DFT results

PET-OMat-S (machine-learned potential) predicts that PdNi4Cu4In3 in P3m1 (at 9 GPa) has a mean atomic volume of 13.2 A^3/atom.
SevenNet-l3i5 (machine-learned potential) predicts that Al2In3N4Sb in R3m, No. 160 has a stiffness matrix element C44 of 24.12 GPa, a VRH Poisson's ratio of 0.345, an isotropic aggregate VP of 4.803 km s⁻¹, a transverse sound velocity vt of the polycrystalline aggregate of 2.335 km s⁻¹ and a Debye temperature from elastic constants of 305.3 K.
HLE17 predicts that Cr2Ta3 in I4/mmm, No. 139 (cell parameters taken from V3Cr2) has a calculated energy band gap of 0.00 eV.
PBEsol predicts that bismuth indate (BiInO3) in Pna21, No. 33 (uniaxially strained by -0.8% along [010]) has a hole effective mass mh* harmonically averaged over directions of 2.345 m0, a ΔE vs. the undeformed cell of 0.398 meV/atom and a uniaxial tensile stress (negative in compression) of -0.983 GPa.
r2SCAN gives NiRh2 in P-3m1, No. 164 a magnetization M of 0.61 μB per atom.
PBEsol predicts that CuBa2LiO4 in P4/mmm, No. 123 (cell parameters taken from LiSr2CuO4) (remark: doubtful: the gap is so narrow that the bands may be crossed or inverted) has a calculated Eg^dir of 0.508 eV.
r2SCAN+D3(BJ) predicts that Ca4Se3 in R-3m, No. 166 has an electronic DOS in a window of about ±0.2 eV centered on the Fermi energy of 0.137 states/eV per atom.
rVV10 gives C6H12Se2 in P-1, No. 2 (1 GPa) an electron effective mass of 2.32 m0.
MACE-MPA-0 (machine-learned potential) gives Sr3Ge2O7 in I4/mmm, No. 139 (uniaxially strained by -3% along [110]) a mean atomic volume of 12.4 A^3/atom.
HSE06 gives RaSb2O6 in P-31m, No. 162 a calculated energy band gap of 4.60 eV.
SCAN+rVV10 gives MgNi2 in Fd-3m a calculated energy band gap of 0.00 eV.
MACE-MPA-0 (machine-learned potential) predicts that PtCo3 in I4/mmm, No. 139 (uniaxially strained by -3% along [001]) has a ΔE vs. the undeformed cell of 8.029 meV/atom and a uniaxial tensile stress (negative in compression) of -6.688 GPa.
vdW-DF2 gives GaSr2O3Br in P4/nmm, No. 129 (9 GPa) a calculated Eg^dir of 3.126 eV.
PBEsol predicts that OsRb3S4 in I4/mmm, No. 139 has a calculated energy band gap of 0.00 eV.
r2SCAN predicts that Co2Ag2In3Sb3 in P3m1, No. 156 (uniaxially strained by -3.6% along [1-100]) has a mean atomic volume of 21.1 A^3/atom.
r2SCAN+rVV10 predicts that Al4NiTi in P2/c, No. 13 has an electronic DOS in a window of about ±0.4 eV centered on the Fermi energy of 0.571 states/eV per atom.
r2SCAN predicts that RuCo5Cu2 in P-6m2 (+1.12% shear strain between [11-20] and [0001]) has an electronic DOS in a window of about ±0.2 eV centered on the Fermi energy of 0.847 states/eV per atom, a degree of spin polarisation around EF of -51.96 % and a largest single-site spin moment (m_max) of 1.856 Bohr magnetons.
r2SCAN predicts that antifluorite rubidium monoxide in Fm-3m, No. 225 has a mean atomic volume of 25.6 A^3/atom. In experiments on Rb2O (Fm-3m), the volume is 25.52 Å³/atom (diffraction).
GFN1-xTB (tight binding) gives Pb4SSe2Te in Cccm, No. 66 a bulk modulus K of 99 GPa.
PBEsol predicts that AuNi4In in Cmmm has a Debye temperature from elastic constants of 304.6 K.
HSE06+D3 predicts that Xe in P63/mmc has a calculated energy band gap of 7.38 eV. Experimentally, Xe (solid) has a band gap of 9.28 eV (Wannier exciton series limit, exciton absorption spectra).
rev-vdW-DF2 predicts that TaNbPdS6 in Cm has an electronic DOS in a window of about ±0.2 eV centered on the Fermi energy of 0.152 states/eV per atom.
r2SCAN predicts that CuSmGe in P4/nmm, No. 129 (remark: not the ground state) has a magnetization M of 1.90 μB per atom.
HSE06 predicts that CrSiO3 in Pmma (remark: not the ground state) has a calculated energy band gap of 3.06 eV.